DFT results

In experiments on LiO2Cl (P42/ncm), the volume is 14.35 Å³/atom (293 K, diffraction). r2SCAN+D3(BJ) predicts that LiO2Cl (P42/ncm) has an average volume per atom of 13.5 Å3/atom.
TPSS gives Ti2Co3Al (P4/mmm) (remark: doubtful: it includes the strain energy of another functional's geometry) a formation energy per atom of -0.51 eV/atom.
PBEsol predicts that K2SrZn2Se3S (P-1) (remark: doubtful: it relaxed to a cell whose proportions differ from the given one's by over 8%) has a formation energy per atom of -1.19 eV/atom.
r2SCAN gives Sr3ZnO4 (Amm2) (with the lattice vectors of Ba3ZnO4) an optical transition energy (median) of 7.128 eV.
PBEsol predicts that BaScAgSe3 (P21/m) (-0.8% equibiaxial strain in (001)) has a hole effective mass (harmonic mean over directions) of 0.384 m_e, an E(ε) − E(0) of 0.798 meV atom⁻¹ and a ⟨σ∥⟩ (tension positive) of -0.581 GPa.
MACE-MPA-0 (machine-learned potential) predicts that WSi4C5 (R3m) (remark: without LO-TO splitting) has a highest-frequency Γ mode without LO–TO splitting of 838 cm⁻¹.
PBEsol gives Pd5Sn (Pmmn) a density of states within about 0.4 eV of the Fermi energy of 0.760 states/eV per atom, a Voigt–Reuss–Hill shear modulus of 53.28 GPa, a modulus of elasticity (Hill average) of 146.1 GPa, a Hill-averaged Poisson ratio of 0.371, a vL (polycrystal) of 4.693 km s⁻¹ and a polycrystalline shear wave velocity of 2.125 km s⁻¹.
PBEsol predicts that ordered In0.6Al0.4P (R3m) (remark: without LO-TO splitting) has a highest-frequency Γ mode without LO–TO splitting of 448 cm⁻¹.
PET-OMat-S (machine-learned potential) gives Ti4RuRh (P4/mmm) a formation energy per atom of -0.57 eV/atom.
LDA (VWN) gives Ca5Au4Cd (P4/mmm) (remark: doubtful) a density of states within about 0.2 eV of the Fermi energy of 0.675 states/eV per atom.
r2SCAN gives AgIn5 (I4/mcm) (at a pressure of 3 GPa) a cell parameter a of 7.039 Å, a c lattice constant of 11.42 Å, a density of 8.005 g/cc, a mean nearest-neighbor separation of 2.932 Å, a smallest first-neighbour distance of silver of 2.856 Å and a first-shell Ag bond distance (max.) of 2.970 Å.
LDA predicts that SrCrS2 (P4/nmm) has a net spin moment of 0.88 Bohr magnetons per atom.
OFR2 predicts that ZrTeS2 (Pm) has a calculated VBM–CBM gap of 0.00 eV.
TASK predicts that PbSn2Mg2Te5 (I4mm) (uniaxial [110] strain of +1%) has a calculated Eg (direct) of 1.101 eV.
HSE12s predicts that LiZn5Ga4 (R-3m) has a calculated VBM–CBM gap of 0.00 eV.
HSE06 gives SrCo3O4 (Cmmm) a net spin moment of 0.62 Bohr magnetons per atom.